Computed values

compound, space group, case, theory, remark, result, experiment
AgSn4, Ccce, -, DFT-LDA, doubtful, electronic density of states near the Fermi level (within about 0.2 eV) 0.474 states/eV per atom, -
B2Al4P5As, P3m1, "(0001) biaxial strain, ε = +1.5%", r2SCAN meta-GGA, -, "strain energy Es 4.939 meV atom⁻¹; average in-plane normal stress (+ tensile, − compressive) 2.862 GPa", -
Al3P2As, I-4m2, +1% biaxial strain in the (001) plane, DFT (PBEsol), -, "strain energy Es 1.515 meV atom⁻¹; average in-plane normal stress (+ tensile, − compressive) 1.156 GPa", -
Cu3Au-type Pt3Cd, -, -, HSE06 hybrid DFT, -, computed Eg 0.00 eV, -
YHBrI, P63mc, at 2 GPa, SCAN+rVV10, -, cell volume per atom 22.9 Å^3/atom, -
PbB2GeO6, R-3, -, DFT (PBEsol), -, computed Eg 3.70 eV, -
HfTi2SiC4, P3m1, -, SevenNet-0 (machine-learned potential), doubtful: it relaxed to a cell whose proportions differ from the given one's by over 8%, cell volume per atom 12.8 Å^3/atom, -
Y3Co2Ga, P4/mmm, "(001) biaxial strain, ε = -0.75%", DFT (PBEsol), -, "electronic density of states near the Fermi level (within about 0.2 eV) 0.554 states/eV per atom; electron spin polarization in an energy window around EF 13.31 %; maximum site-projected spin moment 0.704 μ_B; strain energy Es 0.457 meV atom⁻¹; average in-plane normal stress (+ tensile, − compressive) -0.653 GPa", -
MnNi2Ga, P4/mmm, -, r2SCAN meta-GGA, -, formation energy per atom -0.37 eV atom⁻¹, "MnNi2Ga (Fm-3m): formation enthalpy -119.2 kJ/mol (298 K, direct reaction calorimetry)"
SrGa2Se4 (strontium selenogallate), I422, -, r2SCAN+D4, -, formation energy per atom -1.22 eV atom⁻¹, -
Sc2Se, P63/mmc, -, r2SCAN meta-GGA, -, formation energy per atom -1.13 eV atom⁻¹, -
VZn2Ga, P4/mmm, -, BLYP, -, electronic density of states near the Fermi level (within about 0.2 eV) 0.354 states/eV per atom; mean magnitude of the group velocity on the Fermi surface 4.191 10⁵ m/s, -
Mn2N (dimanganese nitride), P63/mmc, at 6 GPa, r2SCAN meta-GGA, without LO-TO splitting, highest phonon wavenumber at q = 0 (without LO–TO splitting) 600 cm⁻¹, -
MgTiF6 (magnesium hexafluorotitanate), C2/m, -, r2SCAN+D3(BJ)-ATM, -, low-frequency dielectric constant 6.2, -
ordered Hf0.25Ti0.25Zr0.5S0.5Se1.5, P1, -, rVV10, doubtful: the gap is so narrow that the bands may be inverted, conduction-band effective mass 0.61 m_e, -
BaHOCl, P63mc, fixed BaHOBr cell, SG4, without LO-TO splitting, highest phonon wavenumber at q = 0 (without LO–TO splitting) 3680 cm⁻¹, -
YAu2Al3, P6/mmm, -, HSEsol, -, computed Eg 0.00 eV, -
Li2BaTiO4, I-42m, -, r2SCAN meta-GGA, without LO-TO splitting, highest phonon wavenumber at q = 0 (without LO–TO splitting) 726 cm⁻¹, -
Ir4Cd4AlB, C2/m, -, PET-OMAD-S (machine-learned potential), -, bulk modulus B 155 GPa, -
Mo2Ru3Ir2Rh, Amm2, -, HSE03+SOC, -, electronic density of states near the Fermi level (within about 0.2 eV) 0.365 states/eV per atom, -
CdIn2SnO6, R-3, -, PBEsol+D3, -, conduction-band effective mass 0.16 m_e, -
Bi3GaO, Pm-3m, -, MACE-MPA-0 (machine-learned potential), -, highest Γ-point phonon frequency of the simulation cell 310.7 cm⁻¹, -
SrHfO3 (strontium hafnate), R-3, "+2% (0001) biaxial strain, out-of-plane dimension fixed", r2SCAN meta-GGA, -, "strain energy Es 13.13 meV atom⁻¹; average in-plane normal stress (+ tensile, − compressive) 6.823 GPa", -
Mg3S2Se, Immm, -, PET-OMAD-S (machine-learned potential), without LO-TO splitting, highest phonon wavenumber at q = 0 (without LO–TO splitting) 277 cm⁻¹, -
ordered Ga0.6Al0.4N, Imm2, -, r2SCAN meta-GGA, -, unit-cell edge length a 3.146 angstrom; lattice parameter b 15.73 angstrom; lattice parameter c 4.440 angstrom; D_calc 5.036 g cm⁻³; mean nearest-neighbour (NN) spacing 1.905 angstrom; average distance between Ga and its 4 nearest neighbours 1.949 angstrom, -
NaMnSe2, I-4m2, -, DFT (PBEsol), -, bulk modulus B 37 GPa, -
YNi2Al, P4/mmm, fixed ScNi2Al cell, DFT (PBEsol), -, product of resistivity and electron mean free path in the ab plane 8.956 10⁻¹⁶ Ω m²; (ρλ)_c 7.171 10⁻¹⁶ Ω m², -
Cu2ZnPbSe4, I-4, at 6 GPa, PET-OMat-S (machine-learned potential), -, lowest zone-center optical phonon frequency (negative if imaginary) 47.09 cm⁻¹, -
Ca2Os2Ge2C, C2/m, -, HSE06 hybrid DFT, -, formation energy per atom -0.42 eV atom⁻¹, -
Sn2GeSi, Pmm2, "-2.25% uniaxial strain along [010], other dimensions held", DFT (PBEsol), -, computed Eg 0.00 eV, -
Pb2SnZnSe4, Pm, -, MACE-MPA-0 (machine-learned potential), -, cell volume per atom 32.8 Å^3/atom, -
InAl4N2P3, R3m, +3% biaxial strain in the (10-10) plane, DFT-LDA, -, "strain energy Es 18.38 meV atom⁻¹; average in-plane normal stress (+ tensile, − compressive) 5.732 GPa", -